Computed values

We ran hybrid DFT (HSE06) on tetragonal CuSrO2 and found that its calculated bandgap is 0.00 eV. When CuSrO2 (Cmcm) is measured, the optical gap is 1.42 eV (roughly, for light polarised along the Cu–O chains, at 300 K, by optical absorption and photoreflectance, on a single crystal). We ran hybrid DFT (HSE06) on PbSiO4 (C2221) (on the lattice of SnSiO4) and found that its calculated bandgap is 3.06 eV. We ran DFT (r2SCAN) on CsFrAt2 (P4/mmm) (-1.6% biaxial strain in the (001) plane) and found that its calculated bandgap is 3.33 eV. When In2Ga2AlAs5 (I-4m2) (-1.6% biaxial strain in the (001) plane) is calculated with r2SCANh+SOC, the calculated bandgap is 1.21 eV.